## cubic NiCo₂S₄ in Fd-3m
PBEsol results
cell length a: 9.196 Å
calculated density: 5.207 g/cm³
nearest-neighbor distance averaged over all atoms: 2.159 Å
shortest Ni–neighbor distance in the first coordination shell: 2.136 Å
longest center-to-vertex distance in the Ni coordination polyhedron: 2.136 Å
experimental value: a = 9.387 Å (X-ray powder diffraction)

## Cs2NaBiI6 in Fm-3m, +0.75% biaxial strain in the (111) plane
r2SCAN results
cell length a: 12.39 Å
calculated density: 4.394 g/cm³
nearest-neighbor distance averaged over all atoms: 3.330 Å
shortest Bi–neighbor distance in the first coordination shell: 3.068 Å
longest center-to-vertex distance in the Bi coordination polyhedron: 3.068 Å
strain perpendicular to the (111) plane: -0.687 %

## Ti3W3Ir2 in Pmm2, -1.2% biaxial strain in the (001) plane
r2SCAN results
cell length a: 4.877 Å
lattice parameter b: 4.980 Å
c-axis lattice parameter: 5.011 Å
calculated density: 14.73 g/cm³
nearest-neighbor distance averaged over all atoms: 2.534 Å
shortest Ti–neighbor distance in the first coordination shell: 2.426 Å

## TiO₂(B), P = 4 GPa
PBE results
cell length a: 12.18 Å
lattice parameter b: 3.732 Å
c-axis lattice parameter: 6.574 Å
calculated density: 3.713 g/cm³
nearest-neighbor distance averaged over all atoms: 1.852 Å
shortest O–neighbor distance in the first coordination shell: 1.766 Å
experimental value: TiO2 (C2/m): a = 12.179, b = 3.741, c = 6.525 Å (powder, diffraction, on the paper's own axes); TiO2 (TiO2(B), monoclinic, C2/m) at ambient pressure: density 3.73 g/cm³